DFT results

| compound | space group | case | experimental value | theory | remark | mean atomic volume [Å^3/atom] |
|---|---|---|---|---|---|---|
| SrGa<sub>2</sub>S<sub>2</sub>Se<sub>2</sub> | Cccm | - | - | r2SCAN meta-GGA | - | 25.6 |
| YHf<sub>2</sub>N<sub>3</sub> | P-3m1 | +1% uniaxial deformation along [0001] | - | r2SCAN+D3(BJ)-ATM | - | 12.4 |
| K<sub>2</sub>CdBr<sub>2</sub>Cl<sub>2</sub> | C2/m | - | - | DFT-LDA | - | 28.1 |
| ordered GaTe<sub>0.5</sub>Se<sub>0.5</sub> | P-6m2 | -1.2% uniaxial deformation along [11-20] | - | vdW-DF2 | - | 31.3 |
| Ba5Sb4 | Cmce | - | - | PET-OMAD-S (machine-learned potential) | - | 39.6 |
| BaAlGaTe4 | P-42m | - | - | MACE-MPA-0 (machine-learned potential) | - | 37.0 |
| MnGeF<sub>6</sub> | P-1 | - | - | DFT (PBEsol) | - | 13.3 |
| HfTaAg | P4/nmm | - | - | BLYP | - | 19.9 |
| Ca<sub>4</sub>As<sub>2</sub>HBr | R-3m | - | - | rev-vdW-DF2 | - | 25.1 |
| Mg2SSe | P-4m2 | +0.5% biaxial strain in the (100) plane | - | r2SCAN meta-GGA | - | 24.5 |
| B20 RhGe | - | - | RhGe (Pnma): volume 15.01 Å³/atom (diffraction) | MACE-MPA-0 (machine-learned potential) | - | 15.0 |
| HgAlSeI | P3m1 | - | - | HSE06 hybrid DFT | - | 35.2 |
| BaZnOTe | Cmcm | - | - | DFT (PBEsol) | - | 22.7 |
| Mg5Zn | P-6m2 | - | - | LAK | - | 21.0 |
| Mg4LaCd | P4/mmm | - | - | OFR2 | - | 23.9 |
| IrPdCuGa | F-43m | -1% biaxial strain in the (001) plane | - | SOGGA | - | 13.1 |
| ordered CaMgSe<sub>0.5</sub>S<sub>1.5</sub> | Amm2 | - | - | r2SCAN meta-GGA | - | 23.0 |
| Ba<sub>4</sub>N<sub>2</sub>HI | R-3m | +1.5% uniaxial deformation along [0001] | - | r2SCAN meta-GGA | - | 28.1 |
| CsCl | P63/mmc | - | CsCl (Pm-3m): volume 34.84 Å³/atom (diffraction) | DFT (PBEsol) | - | 40.7 |
| SrBr<sub>2</sub> | Pnma | - | volume 37.65 Å³/atom (diffraction) | r2SCAN meta-GGA | - | 35.2 |
| GdCo<sub>2</sub>Ge<sub>2</sub> | I4/mmm | - | - | DFT (PBEsol) | not the ground state | 15.4 |
| CaCdGe | P4/nmm | - | - | r2SCAN-L | - | 23.7 |
| Si5Sn | I-4m2 | - | - | r2SCAN meta-GGA | - | 22.2 |
| VTa<sub>4</sub>TiC<sub>6</sub> | P-3m1 | - | - | PET-OMAD-S (machine-learned potential) | - | 10.4 |
| Ca<sub>2</sub>PdCuN<sub>2</sub> | Pmmm | - | - | PET-OMat-S (machine-learned potential) | - | 16.2 |
| W<sub>2</sub>IrNi | P4/mmm | - | - | revTPSS | - | 13.8 |
| Sc<sub>3</sub>Pd<sub>2</sub>Zn | P4/mmm | - | - | PET-OMat-S (machine-learned potential) | - | 18.4 |
| CaZnGa<sub>2</sub>Al | I-4m2 | - | - | BLYP | - | 20.8 |
| MgCa<sub>2</sub>F<sub>6</sub> | P-31m | +3% uniaxial deformation along [0001] | - | PET-OMat-S (machine-learned potential) | - | 14.2 |
| Co<sub>2</sub>FePd<sub>5</sub> | I4/mmm | - | - | SevenNet-0 (machine-learned potential) | - | 14.1 |
| ordered RbVBr<sub>0.5</sub>Cl<sub>2.5</sub> | Amm2 | - | - | r2SCAN meta-GGA | not the ground state; doubtful: the run may have ended in a false, metastable or unconverged electronic or spin state | 25.9 |
| InGaP2 | P3m1 | at 0.5 GPa | - | DFT-LDA | - | 22.1 |